DFT results

- Ni2Zn2Ge in P-3m1, No. 164: DFT (LDA) (remark: doubtful: it includes the strain energy of another functional's geometry) formation energy -0.26 eV per atom
- In2Al2PAs3 in R3m, No. 160, applied [1-100]–[11-20] shear of +2.25%: DFT-PBEsol lowest optical phonon at the zone centre (negative if imaginary) 41.34 cm⁻¹
- ZnS in P63mc: DFT-r2SCAN theoretical smallest direct gap 2.711 eV; vs experimental value: ZnS (β, F-43m): band gap = 3.6 eV (0 K)
- MgNbCu4 in F-43m, No. 216: r2SCAN-L density of states within about 0.2 eV of the Fermi level 0.809 states/eV per atom
- Cu3Sn in P6_3/mmc, No. 194, biaxial ε_∥ = +3%, (11-20) plane: PET-MAD-S 1.6 (machine-learned potential) volume 14.5 Å³ per atom; vs experimental value: unstrained Cu3Sn (Cmcm): volume = 14.29 Å³/atom (293 K, diffraction)
- NbS in P6_3/mmc, No. 194, initialized in the wurtzite phase: RPA@r2SCAN (remark: doubtful: it includes the strain energy of another functional's geometry) energy relative to the NiAs type structure 577.0 meV/atom
- Nb5VC6 in P-3m1, No. 164: DFT-PBEsol density of states within about 0.4 eV of the Fermi level 0.399 states/eV per atom, shear modulus (Hill average) 212.3 GPa, Young's modulus (Hill average) 521.2 GPa, elastic constant C11 587.5 GPa, elastic constant C12 168.5 GPa, elastic constant C13 203.2 GPa
- ZrSnO4 in Cmmm, No. 65, (1,1) superlattice: DFT (LDA) theoretical band gap 2.09 eV
- Cd2Hg3STe4 in Cm, No. 8, [010] axis strained uniaxially by -2.4%: DFT (LDA) volume 31.5 Å³ per atom
- HgZn3Se2Te2 in R3m, No. 160, [1-100] axis strained uniaxially by +1%: DFT-r2SCAN (remark: without LO-TO splitting) highest zone-center phonon 220 cm⁻¹
- K4H2O2BrCl in Pm, No. 6: DFT-r2SCAN (remark: without LO-TO splitting) highest zone-center phonon 3771 cm⁻¹
- Pt3TeS2Se3 in Cm, No. 8, [010] axis strained uniaxially by -3%: r2SCAN+D3(BJ) volume 21.2 Å³ per atom
- In5Ga in C2/m, No. 12: DFT-r2SCAN density of states within about 0.2 eV of the Fermi level 0.388 states/eV per atom, Drude plasma energy (mean over directions) 9.737 eV, resistivity times mean free path, ρλ (mean over directions) 8.145 10⁻¹⁶ Ω m²
- Li3VS2Se2 in Cmm2, No. 35: DFT-r2SCAN theoretical band gap 1.90 eV
- CdAl4As4Te in R3m: PET-OMAD-S (machine-learned potential) shear modulus (Hill average) 27.22 GPa, Young's modulus (Hill average) 71.02 GPa, elastic constant C11 103.8 GPa, elastic constant C12 39.23 GPa, elastic constant C13 35.24 GPa, elastic constant C33 118.3 GPa
- Ca2OS in R-3m, No. 166: DFT-PBEsol static dielectric constant 16.0